* intermetallic Ti₄MoAl₃ (I4/mmm, #139): r2SCAN crystal density 4.80 g/cm3, energy relative to competing phases 15 meV/atom, cohesion energy 4.78 eV/atom, D(E_F) 0.72 per eV per atom
* LaAuOSe (Cmme, #67): r2SCAN formation energy -2.17 eV/atom
* aluminum azide (Al(N₃)₃) (R32, #155): a fit to the RPA's screening (on r2SCAN's bands) range-separation parameter of the model dielectric function 1.28 Å⁻¹
* GaCrV2O6 (R3): r2SCAN+U formation energy -2.37 eV/atom
* rubidium copper oxide RbCuO₂ (Cmcm, #63): PBE formation energy -1.00 eV/atom
* Zr2Mn4P3 (P-62m): r2SCAN crystal density 6.56 g/cm3, energy relative to competing phases 26 meV/atom, cohesion energy 4.73 eV/atom, D(E_F) 0.44 per eV per atom
* RbNbTeO₆ (Imma, #74): r2SCAN V/N 15.2 Å3/atom
* iron nickel phosphide FeNi₄P (Pmn2₁, #31): r2SCAN formation energy -0.20 eV/atom
* Mn2(BF4)F3 (C2): r2SCAN+U+rVV10 V/N 12.4 Å3/atom
* RbC4PO3 (P1): r2SCAN+rVV10 crystal density 2.86 g/cm3, energy relative to competing phases 32 meV/atom, cohesion energy 6.21 eV/atom, D(E_F) 0.00 per eV per atom
* lithium gallium hydride (LiGaH₄) (C2/c, #15): r2SCAN formation energy -0.12 eV/atom
* TlI-type silver chloride (Cmcm, #63): HSEsol V/N 19.7 Å3/atom; vs experiment: AgCl (Fm-3m): volume = 21.33 Å³/atom (diffraction)
* magnesium titanium carbide Mg₂TiC₂ (P3̄m1, #164): r2SCAN crystal density 2.96 g/cm3, energy relative to competing phases 356 meV/atom, cohesion energy 4.70 eV/atom, D(E_F) 0.30 per eV per atom
* KNi3Se6 (P-31m): r2SCAN+rVV10 (remark: the magnetic order is undecided) max. atomic moment 0.33 μ_B, volume magnetization μ_0M 0.05 T, abs(P(E_F)) 97 %, magnetic energy difference ΔE = E_other − E_FM (lowest-energy other order) 2 meV per magnetic atom
* Ti₂CO (C2/m, #12): r2SCAN formation energy -1.94 eV/atom
* lanthanum copper arsenide LaCu₂As₂ (I4/mmm, #139): r2SCAN V/N 18.7 Å3/atom